Calculated properties

HgMn<sub>3</sub>Te<sub>4</sub> (P-3m1, no. 164); DFT (LDA); magnetic moment: 1.31 Bohr magnetons per atom
ordered Si<sub>0.5</sub>Ge<sub>0.5</sub> (Imm2, no. 44); Tersoff (force field); average volume per atom: 21.3 Å³ per atom
PtSe (Fm-3m, no. 225), on the lattice of PdSe; PET-OMAD-S (machine-learned potential); Voigt–Reuss–Hill shear modulus: 29.76 GPa; aggregate Young's modulus Y (VRH): 83.79 GPa; stiffness matrix element C11: 292.7 GPa; stiffness matrix element C12: 80.56 GPa; stiffness matrix element C44: 7.81 GPa; VRH Poisson's ratio: 0.408
Ni<sub>2</sub>Cu (P-3m1, no. 164); MACE-MPA-0 (machine-learned potential); heat of formation: 0.02 eV/atom
MoSnS<sub>3</sub>Se (P3m1, no. 156), on the lattice of MoReS3Se; DFT (LDA); density of states N(E) averaged over approximately E<sub>F</sub> ± 0.4 eV: 0.287 states/eV per atom
CuZn<sub>4</sub>O<sub>5</sub> (I-4m2, no. 119); SevenNet-0 (machine-learned potential) (remark: without LO-TO splitting); top zone-centre optical mode: 505 cm⁻¹
VSeTe, two-dimensional (2D) nanosheet, +1% uniaxial strain along a shortest lattice vector; r2SCAN+rVV10; CBM effective mass: 0.78 m₀
GaAlO3 (R3c), +1% biaxial strain in the (0001) plane, other dimensions held; DFT-PBEsol; calculated E<sub>g</sub> (direct): 4.058 eV; vs observed: GaAlO3 (alloy, R-3c): band gap = 6.45 eV (film, XPS energy-loss onset)
Y3C2Br (P-3m1), -1.5% biaxial strain in the (0001) plane; DFT (LDA) (remark: without LO-TO splitting); top zone-centre optical mode: 560 cm⁻¹
CoCl2, sheet, -1.5% uniaxial strain along a shortest lattice vector; DFT-PBEsol (remark: without LO-TO splitting); top zone-centre optical mode: 270 cm⁻¹
Ta<sub>2</sub>NbC<sub>3</sub> (P-6m2, no. 187); DFT-PBEsol; heat of formation: -0.44 eV/atom
CaH<sub>12</sub>O<sub>6</sub>Br<sub>2</sub> (P321, no. 150), -1% uniaxial strain along [0001]; vdW-DF-cx; calculated E<sub>g</sub> (direct): 4.316 eV
ScCu<sub>2</sub>InO<sub>4</sub> (P-3m1, no. 164); SevenNet-l3i5 (machine-learned potential); average volume per atom: 13.6 Å³ per atom
ScN (Fm-3m, no. 225), on the lattice of NbN; PET-MAD-S 1.6 (machine-learned potential) (remark: without LO-TO splitting); top zone-centre optical mode: 401 cm⁻¹; vs observed: ScN (Fm-3m): highest zone-centre phonon = 340.7 cm⁻¹ (film, spectroscopic ellipsometry)
GaBN<sub>2</sub> (P-6m2, no. 187); r2SCAN+rVV10; CBM effective mass: 0.60 m₀
RuPd<sub>2</sub>Ir<sub>3</sub>Si<sub>3</sub> (Amm2, no. 38); PET-OMat-S (machine-learned potential); heat of formation: -0.47 eV/atom
PbO, two-dimensional (2D) nanosheet, +2.4% uniaxial strain in its plane, at right angles to a shortest lattice vector; DFT-PBE; ionization energy: 4.68 eV
InBAl<sub>2</sub>N<sub>4</sub> (Pm, no. 6); DFT-PBE; harmonic mean of the directional hole effective masses: 0.660 m₀
tetragonal KHF<sub>2</sub>, +1.5% uniaxial strain along [110]; DFT-r2SCAN; calculated E<sub>g</sub> (direct): 7.990 eV
Sr<sub>3</sub>Hf<sub>2</sub>ZrO<sub>9</sub> (P4/mmm, no. 123); DFT-PBEsol; heat of formation: -3.44 eV/atom
SiO<sub>2</sub> (Imma, no. 74), +0.8% biaxial strain in the (100) plane; Tersoff (force field) (remark: without LO-TO splitting); top zone-centre optical mode: 1228 cm⁻¹; vs observed: unstrained SiO2 (rutile (stishovite), P42/mnm): highest zone-centre phonon = 967 cm⁻¹ (Raman scattering)
InBAlN<sub>3</sub> (P2<sub>1</sub>, no. 4), -3.6% uniaxial strain along [010]; DFT-PBEsol; maximum distance from B to its first-shell neighbors: 1.629 Å; ⟨ε<sub>⊥</sub>⟩: 0.954 %
TiN (Fm-3m, no. 225), on the lattice of ZrN; MACE-MPA-0 (machine-learned potential); polycrystalline P-wave velocity: 6.468 km s⁻¹; S-wave velocity of the polycrystalline material: 3.848 km s⁻¹; elastic-constant Debye temperature T<sub>D</sub>: 550.4 K; vs observed: unstrained TiN (rock-salt (B1), Fm-3m): Debye temperature = 636 K
InTe (C2/m, no. 12); PBE+D3(BJ); average volume per atom: 30.2 Å³ per atom; vs observed: InTe (Fm-3m): volume = 29.22 Å³/atom (diffraction)
LiCo<sub>2</sub>Sn (Fm-3m, no. 225); DFT-r2SCAN; density of states N(E) averaged over approximately E<sub>F</sub> ± 0.2 eV: 0.474 states/eV per atom; Fermi velocity averaged over the Fermi surface: 4.722 10⁵ m/s; Voigt–Reuss–Hill shear modulus: 78.72 GPa; aggregate Young's modulus Y (VRH): 199.0 GPa; stiffness matrix element C11: 210.8 GPa; stiffness matrix element C12: 105.4 GPa
alpha-Sn (Fd-3m, no. 227); DFT-r2SCAN (remark: without LO-TO splitting); top zone-centre optical mode: 191 cm⁻¹; vs observed: Sn (diamond cubic (alpha-Sn), Fd-3m): highest zone-centre phonon = 198 cm⁻¹ (film, 300 K, Raman spectroscopy)
AlTaO<sub>4</sub> (Cmc2<sub>1</sub>, no. 36); revTPSS (remark: doubtful: it includes the strain energy of another functional's geometry); heat of formation: -2.67 eV/atom
Ta<sub>2</sub>NbWSe<sub>8</sub> (P2/m, no. 10); PW91; density of states N(E) averaged over approximately E<sub>F</sub> ± 0.4 eV: 0.655 states/eV per atom
CoCuAl (P3m1, no. 156); DFT-PBEsol; average volume per atom: 12.0 Å³ per atom
HfSi<sub>2</sub>O<sub>6</sub> (C2, no. 5), -0.8% biaxial strain in the (001) plane; HSE06@PBE; calculated band gap: 6.77 eV
CsCl-type AgZn; DFT-PBE; bulk modulus: 91 GPa
Cs<sub>4</sub>Au<sub>6</sub>S<sub>5</sub> (P31m, no. 157); PET-OMat-S (machine-learned potential); average volume per atom: 36.1 Å³ per atom; vs observed: volume = 32.04 Å³/atom (diffraction)